{"compound": "W₇O₆F₃₀", "space_group": "R3̄, #148", "method": "rVV10", "atomic volume [A^3/atom]": 14.0}
{"compound": "CaH2", "space_group": "P42/mnm", "observed": "CaH2 (Pnma): volume = 11.98 Å³/atom (diffraction)", "method": "DFT (LDA)", "atomic volume [A^3/atom]": 14.6}
{"compound": "C2H4O2SSe", "space_group": "Pc", "system": "-2% uniaxial strain along [010]", "method": "r²SCAN+D3(BJ)", "electron effective mass m* [m₀]": 1.03}
{"compound": "La2Cu3ZnSn4", "space_group": "P-4m2", "system": "-0.75% biaxial strain in the (001) plane", "method": "DFT (r2SCAN)", "atomic volume [A^3/atom]": 21.7}